Computed values

ordered Hf0.5Ti0.5S2 in P2/m, +1.5% shear, axes [010] and [001] by PBE+D3(BJ) -> mean nearest-neighbor separation 2.445 Å, minimum first-shell coordination distance d_min of S 2.433 Å, longest center-to-vertex distance in the S coordination polyhedron 2.521 Å
BaCaSi4 in P-3m1 by PBE -> volume per atom 23.4 Å3/atom
ordered W0.5Mo0.5N in P3m1, (0001)-plane biaxial strain: +1% by SevenNet-0 (machine-learned potential) -> elastic strain energy 3.921 meV per atom, average in-plane normal stress (+ tensile, − compressive) 5.912 GPa
RuHfSi in F-43m, lattice fixed to that of HfCoSi by PBEsol -> density of electronic states g(E) within roughly 0.2 eV on either side of the Fermi level 1.189 states/eV per atom, mean Fermi velocity ⟨vF⟩ 3.229 10⁵ m/s
HgZn2SeTe2 in I-4m2 by PBEsol (remark: without LO-TO splitting) -> highest-frequency Γ mode without LO–TO splitting 191 cm^-1
VTiO4 in Pmn21 by r2SCAN+D3(BJ)-ATM -> calculated bandgap 0.40 eV
Ga4TeSeS2 in P3m1, (0001)-plane biaxial strain: -2% by LDA -> volume per atom 23.0 Å3/atom
MoTaN in P3m1, lattice fixed to that of HfMoN by LDA -> density of electronic states g(E) within roughly 0.2 eV on either side of the Fermi level 0.639 states/eV per atom, mean Fermi velocity ⟨vF⟩ 5.294 10⁵ m/s
B4N3As in P-6m2 by LDA -> calculated Eg^dir 0.362 eV
LiGaS2 in P3m1 by PBE -> enthalpy of formation -0.71 eV/atom
cubic BAs in F-43m, (001)-plane biaxial strain: +1% by SCAN -> calculated bandgap 1.20 eV [expt.: unstrained BAs (cubic (zinc blende), F-43m): band gap 1.82 eV (single crystal, 300 K, UV-visible absorption)]
ordered W0.8Mo0.2 in R-3m, (0001)-plane biaxial strain: +1% by PBEsol -> a 4.497 Å, c-axis lattice parameter 13.53 Å, mass per unit volume 17.48 g/cm3, mean nearest-neighbor separation 2.705 Å, minimum first-shell coordination distance d_min of W 2.704 Å, longest center-to-vertex distance in the W coordination polyhedron 2.750 Å
AlGa3N4 in Imm2 by GFN1-xTB (tight binding) (remark: doubtful: it relaxed to a cell whose proportions differ from the given one's by over 8%) -> volume per atom 13.2 Å3/atom
HfSi5N8 in Pm by PBE -> calculated Eg^dir 3.042 eV
CoAsO3 in R3c, +2% biaxial strain in the (0001) plane by PBEsol -> εzz (z normal to the (0001) plane) -1.684 %
LaPbAlTiO6 in P42/mmc, -1% biaxial strain in the (001) plane by PBEsol -> calculated Eg^dir 2.252 eV
ZrSiN2O in Cc, on the lattice of GeSiN2O by PBEsol -> mean nearest-neighbor separation 1.703 Å, mean distance between the zirconium site and the 4 closest atoms 2.048 Å
Zn6P3BrCl2 in P31m by PBE+D3(BJ) -> enthalpy of formation -0.42 eV/atom
ordered Zr0.75Ti0.25O2 in P-4m2 by PW91 (remark: doubtful: it includes the strain energy of another functional's geometry) -> enthalpy of formation -3.46 eV/atom
fcc Ag by r2SCAN -> volume per atom 17.3 Å3/atom [expt.: volume 17.06 Å³/atom (diffraction)]
Pb8S2Se3Te3 in Pmm2, uniaxial strain ∥ [001]: +2% by GFN1-xTB (tight binding) -> elastic strain energy 1.689 meV per atom, uniaxial normal stress (compression negative) 0.765 GPa
Ti2PbBaO6 in Pmm2, uniaxial strain ∥ [001]: -2% by SevenNet-0 (machine-learned potential) (remark: doubtful: it relaxed to a cell whose proportions differ from the given one's by over 8%) -> volume per atom 13.9 Å3/atom
Co7Ta6 μ phase by EAM (force field) -> lowest optical phonon frequency at Γ (imaginary shown as negative) 50.89 cm^-1
InLiPCl in R3m by PBE+D3(BJ) (remark: without LO-TO splitting) -> highest-frequency Γ mode without LO–TO splitting 323 cm^-1